First-principles data

LiMgPdSn (No. 216) by r²SCAN (remark: doubtful: it includes the strain energy of another functional's geometry) → E_f -0.60 eV per atom
CaZn2Sb2 (No. 164) by PET-OMAD-S (machine-learned potential) → E_f -0.44 eV per atom
TaWC (P3m1) by GGA-PBE → E_f -0.37 eV per atom
NbRuN (No. 129) by r²SCAN → E_f -0.69 eV per atom
In3As2Sb (No. 119) by GGA-PBEsol → E_f -0.14 eV per atom
GeIn (Pm-3m) by GGA-PBEsol → E_f 0.19 eV per atom
MoSiAs (No. 129) by GGA-PBE → E_f -0.26 eV per atom
TiNb3 (No. 123) by PET-MAD-S 1.6 (machine-learned potential) → E_f 0.03 eV per atom
Cs2NaSbCl6 double perovskite (No. 225) by r²SCAN → E_f -1.79 eV per atom
ordered Sr0.25Ca0.75Te (No. 221) by PET-OMAD-S (machine-learned potential) → E_f -1.67 eV per atom
TaNbN (P4/nmm) by PET-OMat-S (machine-learned potential) → E_f -0.72 eV per atom
B2 YMg by GGA-PBE → E_f -0.11 eV per atom [measured: formation enthalpy = -25.2 kJ/mol (powder)]